Calculated properties

| Crystal | Symmetry | Case | Theory | Remark | Result | experiment |
|---|---|---|---|---|---|---|
| Ga3PAsSb | Imm2 | - | PET-MAD-S 1.6+D3(BJ) (machine-learned potential) | - | isotropic shear modulus μ (Hill approximation) 40.29 GPa; modulus of elasticity (Hill average) 100.0 GPa; VRH Poisson's ratio 0.242; empirically estimated Vickers hardness 6.083 GPa; longitudinal wave speed cL in a polycrystal 4.787 km/s; aggregate shear-wave velocity VS 2.794 km/s | - |
| SnPb5Ge6 | P-4m2 | - | revPBE | - | average volume per atom 34 Å³ per atom | - |
| AlGa2P3O12 | C2 | +3% strain along the [010] axis, no transverse cell relaxation | PBE | - | strain energy 1.768 meV per atom; stress along the uniaxial loading direction (positive for tension) 1.808 GPa | - |
| MgZn2O3 | P3m1 | +0.75% equibiaxial strain in (0001) | PBE | without LO-TO splitting | highest phonon wavenumber at q = 0 (without LO–TO splitting) 559 1/cm | - |
| YAlO3 (yttrium monoaluminate) | R-3c | +1% strain applied along the [0001] axis | PBEsol | - | unit cell dimension a 5.248 angstrom; unit-cell edge length c 12.72 angstrom; crystallographic density Dx 5.382 g cm⁻³; average distance from each atom to its closest neighbor 1.958 angstrom; min. Y–1NN distance 2.228 angstrom; distance from Y to its farthest first-shell neighbor 2.228 angstrom | unstrained YAlO3 (perovskite, Pnma): density = 5.35 g/cm³ (from unit-cell volume) |
| NaCl (common salt) | - | - | PBE+D3(BJ) | - | mh* (harmonic average over directions) 1.293 m_0 | - |
| HfPtSe2Te2 | P2/m | - | r2SCAN | - | average volume per atom 27 Å³ per atom | - |
| δ-tungsten mononitride | - | +1.5% strain applied along the [11-20] axis | r2SCAN | without LO-TO splitting | highest phonon wavenumber at q = 0 (without LO–TO splitting) 479 1/cm | - |
| Pb3SSeTe | Imm2 | - | PBEsol | - | heat of formation -0.5 eV per atom | - |
| Sc3Al2N5 | C2/m | -4.5% equibiaxial strain in (100) | PBEsol | - | average volume per atom 9 Å³ per atom | - |
| karrooite (MgTi2O5) | Cmcm | - | LAK | doubtful: it includes the strain energy of another functional's geometry | heat of formation -3.3 eV per atom | formation enthalpy = -2509.3 kJ/mol (298 K, solution calorimetry) |
| InBGaAl2As5 | R3m | - | GFN1-xTB (tight binding) | without LO-TO splitting | highest phonon wavenumber at q = 0 (without LO–TO splitting) 606 1/cm | - |
| Si5GeN8 | Cc | -1% biaxial strain in the (001) plane | r2SCAN | - | electron effective mass m* 0.51 m_0 | - |
| rhombohedral barium metatitanate | R3m | +1.5% equibiaxial strain in (0001) | HSE06 | - | calculated Eg (direct) 4.674 eV | unstrained BaTiO3 (tetragonal, P4mm): smallest direct gap = 3.05 eV (single crystal, 298 K, from k^2 extrapolation, optical absorption edge) |
| HfZrTi2O8 | Pmm2 | under +1.5% shear between [001] and [010] | MACE-MPA-0 (machine-learned potential) | - | strain energy 0.133 meV per atom; shear stress 0.308 GPa | - |
| Cs4HfZrI12 | R-3m | +2% equibiaxial strain in (10-10) | PBEsol | - | perpendicular strain ε⊥ along the (10-10) normal -1.261 % | - |
| InGaO3 | R-3 | +2.4% equibiaxial strain in (0001) | PET-MAD-S 1.6 (machine-learned potential) | - | average volume per atom 11 Å³ per atom | unstrained InGaO3 (P63/mmc): volume = 11.42 Å³/atom (diffraction) |
| KRbCd2O3 | R-3m | at 2 GPa | LDA | - | average volume per atom 22 Å³ per atom | - |
| ReMoO6 | P4/mbm | - | PET-OMat-S (machine-learned potential) | - | wavenumber of the lowest-lying optical phonon at the Brillouin zone centre (negative if imaginary) -119.4 1/cm | - |
| LaAlS3 | I-4m2 | on the lattice of LaAlSe3 | PET-OMat-S+D3(BJ) (machine-learned potential) | - | c44 12.97 GPa; VRH Poisson's ratio 0.230; longitudinal wave speed cL in a polycrystal 4.727 km/s; aggregate shear-wave velocity VS 2.800 km/s; Debye temperature derived from elastic moduli 300.0 K | - |
| SiGe | Imm2 | +0.5% biaxial strain in the (010) plane | GFN1-xTB (tight binding) | doubtful: the gap is so narrow that the bands may be inverted | electron effective mass m* 0.26 m_0 | - |
| ZrPtSe4 | P2/c | -0.5% equibiaxial strain in (100) | PET-MAD-S 1.6+D3(BJ) (machine-learned potential) | - | strain energy 0.306 meV per atom; average in-plane stress (tensile positive) -0.431 GPa | - |
| zinc-blende InSb | F-43m | - | PW91 | - | empirically estimated Vickers hardness 3.018 GPa; longitudinal wave speed cL in a polycrystal 3.436 km/s; aggregate shear-wave velocity VS 1.917 km/s; Debye temperature derived from elastic moduli 192.2 K | microindentation hardness = 220 kgf/mm², longitudinal speed of sound = 3.59 km/s (293 K), transverse speed of sound = 1.91 km/s (293 K), Debye temperature = 202 K |
| CoAg | P-6m2 | -2% strain applied along the [11-20] axis | MACE-MPA-0 (machine-learned potential) | - | average volume per atom 15 Å³ per atom | - |
| Tl3As5O9 | P31m | - | SevenNet-l3i5 (machine-learned potential) | - | average volume per atom 23 Å³ per atom | - |
| Zr2Nb3C2N3 | I4mm | +1.5% biaxial strain in the (100) plane | PBE | - | unit-cell edge length c 23.11 angstrom; crystallographic density Dx 7.403 g cm⁻³; average distance from each atom to its closest neighbor 2.238 angstrom; min. C–1NN distance 2.198 angstrom; distance from C to its farthest first-shell neighbor 2.372 angstrom; perpendicular strain ε⊥ along the (100) normal -1.018 % | - |
| CsICl2 (cesium dichloroiodate) | R-3m | - | PBEsol | - | unit cell dimension a 6.215 angstrom; unit-cell edge length c 12.32 angstrom; crystallographic density Dx 3.998 g cm⁻³; average distance from each atom to its closest neighbor 2.809 angstrom; min. Cl–1NN distance 2.540 angstrom; distance from Cl to its farthest first-shell neighbor 2.540 angstrom | a = 6.33, c = 12.21 Å (F5_1), density = 3.86 g/cm³ |
| Sc4InN5 | Immm | -0.8% biaxial strain in the (010) plane | PBE | - | distance from In to its farthest first-shell neighbor 2.325 angstrom; perpendicular strain ε⊥ along the (010) normal 0.563 % | - |
| CuO2 | Fd-3m | - | PBE | - | unit cell dimension a 8.277 angstrom; crystallographic density Dx 4.477 g cm⁻³; average distance from each atom to its closest neighbor 1.946 angstrom | - |
| Ag3Pt | Pm-3m | - | PBE | - | average volume per atom 17 Å³ per atom | - |
| AsF5 (arsenic(V) fluoride) | I4/m | - | PBE+D3(BJ) | without LO-TO splitting | highest phonon wavenumber at q = 0 (without LO–TO splitting) 733 1/cm | - |
| dhcp aluminium | - | under +2.25% shear between [1-100] and [11-20] | PET-MAD-S 1.6 (machine-learned potential) | without LO-TO splitting | highest phonon wavenumber at q = 0 (without LO–TO splitting) 338 1/cm | - |